Calculated properties

r²SCAN-L gives neutral v_{Ga} (site 1 of 4) in Ga₄Al₄P₇As (space group R3m, #160) (48-atom cell, from the pure elements) (remark: doubtful: it includes the strain energy of another functional's geometry) a defect formation enthalpy ΔH_f of 4.50 eV.
r²SCAN+SOC predicts that YCuP (space group P6̄m2, #187) has a density of electronic states g(E) within roughly 0.2 eV on either side of the Fermi level of 0.425 states/eV per atom and an average Fermi velocity of 4.736 10⁵ m/s.
HISS gives Sb_{Sn} in YScPd₄Sn₂ (space group R3̄m, #166) (1 in 8) a density of electronic states g(E) within roughly 0.4 eV on either side of the Fermi level of 0.331 states/eV per atom.
HSE06 hybrid DFT gives a (101̄0) slab of BaO (barium oxide) (about 8 Å thick) an electron affinity of 0.85 eV.
DFT (PBEsol) predicts that the (001) face of ZnVO₃ (space group P1̄, #2) (19.9 Å film) has an IP of 4.71 eV.
HSE06 hybrid DFT gives a neutral La vacancy (site 3 of 5) in MgLa14Bi (space group P4/mmm) (32-atom cell) a density of electronic states g(E) within roughly 0.4 eV on either side of the Fermi level of 1.167 states/eV per atom.
r²SCAN+rVV10 predicts that Li_{Cu} in CuSiO₃ (copper metasilicate) (space group Pmma, #51) (1 in 8) (remark: not the ground state) has a total spin moment m_s of the cell of 6 μB and a largest local magnetic moment (spin contribution) of 0.701 μB.
DFT-LDA predicts that TiVNi₂SiGe₃ (space group C2/m, #12) (remark: doubtful: it includes the strain energy of another functional's geometry) has a ΔH_mix relative to TiVNi₂Si₄ (I4/mmm) and TiVNi₂Ge₄ (I4/mmm) of 13.66 meV atom⁻¹.
DFT (PBEsol) gives Br substituting for S (4-fold site) in Rh3S8 (space group R-3) (1 in 24) a ΔE_sub of 1.12 eV.
r2SCAN meta-GGA predicts that Zr4TiZn (space group Cmmm) has a calculated band gap E_g of 0.00 eV.
HSE06 hybrid DFT gives Te_{Cu} in 3R-copper gallium oxide (14.3% Te) a calculated maximum bandgap in the neighbourhood of the Fermi energy of 0.744 eV, a calculated HOMO-LUMO gap of 0.000 eV, a total spin moment m_s of the cell of 1 μB and a largest local magnetic moment (spin contribution) of 0.283 μB. Experimentally, undoped CuGaO2 (R-3m) has a band gap of 2.55 eV (powder, optical absorption).
r2SCAN meta-GGA predicts that La_{Eu} in EuMg₂Sb₂ (space group P3̄m1, #164) (1 in 6) has a density of electronic states g(E) within roughly 0.4 eV on either side of the Fermi level of 0.404 states/eV per atom, a spin polarization ratio near the Fermi energy of 70.61 %, a total spin moment m_s of the cell of 35.37 μB and a largest local magnetic moment (spin contribution) of 6.936 μB.